First-principles data

formula	symmetry	experiment	theory	volume per atom [Å^3/atom]
La10Si8O3	P6/mmm, No. 191	volume = 23.25 Å³/atom (298 K, diffraction)	r2SCAN+rVV10	23.0
Mg2TiO4	P4122, No. 91	-	r2SCAN+U	10.7
LiTa3O8	C2/c, No. 15	volume = 11.41 Å³/atom (diffraction)	r2SCAN+rVV10	11.3
VW7	R-3m, No. 166	-	DFT (r2SCAN)	15.6
Hf2ZrC2	R-3m, No. 166	-	DFT (r2SCAN)	15.2
Mg2CdS3	Fdd2, No. 43	-	DFT (r2SCAN)	23.5
Cu5S4	I-42m, No. 121	-	r2SCAN+rVV10	16.1
TiVC2	R-3m	-	DFT (r2SCAN)	9.5
Ba2In2O5	Ima2	volume = 16.97 Å³/atom (diffraction)	DFT (r2SCAN)	17.0
MgSb2O4	P42/mbc, No. 135	-	hybrid DFT (HSE06)	15.5
CaLaN4	C2	-	DFT (r2SCAN)	13.9
Cu2SiSe3	Cc, No. 9	-	B3LYP	22.2
Y3As2S	Immm, No. 71	-	r2SCAN+rVV10	23.3
Bi2Sn2S5	P-3m1	-	r2SCAN+rVV10	25.3
MgCd2ZnTe4	I-4, No. 82	-	hybrid DFT (HSE06)	33.4
monoclinic ScOF	P21/c, No. 14	volume = 11.46 Å³/atom (diffraction)	PBE0	11.4
Ta2Ru5SiB2	P4/mbm, No. 127	-	DFT (r2SCAN)	12.5
Ag2HgCl5	C2/c, No. 15	-	r2SCAN+rVV10	25.4
In14GaSn	P4/mmm, No. 123	-	DFT (r2SCAN)	25.9
HoY3N4	Pm-3m, No. 221	-	DFT (r2SCAN)	14.6
In7Te10	R32, No. 155	volume = 35.52 Å³/atom (diffraction)	hybrid DFT (HSE06)	38.3
Ag2HgSiTe4	I-42m	-	HSEsol	30.4
Hf9W4Se	P63/mmc, No. 194	-	DFT (r2SCAN)	20.3
SnSiO3	R-3, No. 148	-	HSE06+D3	12.8
monoclinic FeAsO4	P21/c	volume = 12.36 Å³/atom (diffraction)	r2SCAN+U	12.5
Cu2HgGeSeS3	Cm, No. 8	-	DFT (r2SCAN)	20.7
Pd7Se4	P21212	-	DFT (r2SCAN)	17.6
Ho4MgS7	C2/m, No. 12	-	r2SCAN+rVV10	21.7
beta-As2Te3	R-3m, No. 166	As2Te3 (C2/m): volume = 28.35 Å³/atom (300 K, diffraction)	vdW-DF-cx	27.4
AlNbO4	Cmmm, No. 65	-	hybrid DFT (HSE06)	10.2
NdPdCl	P-3m1, No. 164	-	r2SCAN+rVV10	26.1
TlCuTiS3	P21/m, No. 11	-	r2SCAN+rVV10	20.2